1. Zn4MgS4Se (space group R3m, rhombohedral), same cell size and shape as CdZn4S4Se: HISS computed direct band gap 3.296 eV
2. CaBaF4 (space group I41/amd, tetragonal), same cell size and shape as SrCaF4: HSE computed direct band gap 9.520 eV
3. Fr6Se2IBr (space group P-6m2), +1% biaxial strain in the (0001) plane: DD-r²SCANH computed direct band gap 3.218 eV
4. Hf2Pt2TlSb (space group I-42d): revPBE0 computed direct band gap 1.697 eV
5. AlInS2 (space group C2/c, monoclinic): DD-RSH-CAM computed direct band gap 1.472 eV
6. YInW2O8 (space group P-3m1): DD-r²SCANH (remark: doubtful: the result may owe much to the strain of another method's geometry) computed direct band gap 6.548 eV
7. TiCs2Se3 (space group Cmcm, orthorhombic), (010)-plane biaxial strain: +2%, cell clamped out of plane: HSE computed direct band gap 2.027 eV, energy difference ΔE with respect to the unstrained lattice 4.235 meV per atom, half-trace of the in-plane stress tensor (compression negative) 0.910 GPa
8. ZrCd2O4 (space group Imma, orthorhombic), same cell size and shape as Mg2ZrO4: HSE computed direct band gap 4.006 eV
9. InAlSb2 (space group P-4m2), +2% biaxial strain in the (001) plane, other dimensions held: mBEEF computed direct band gap 0.608 eV
10. α-PbO2-type germanium(IV) oxide (space group Pbcn, orthorhombic), +1.5% shear deformation between [010] and [100]: HSE computed direct band gap 4.020 eV [expt.: unstrained GeO2 (rutile, P42/mnm): band gap = 4.68 eV (10 K, optical absorption)]
11. Zn2Mg3Te5 (space group I-4m2, tetragonal): r²SCAN+rVV10 computed direct band gap 2.246 eV
12. CdZn3Se4 (space group Amm2, orthorhombic): HISS+SOC computed direct band gap 2.455 eV [expt.: CdZn3Se4 (alloy, F-43m): band gap = 2.46 eV (film, 15 K, photoluminescence)]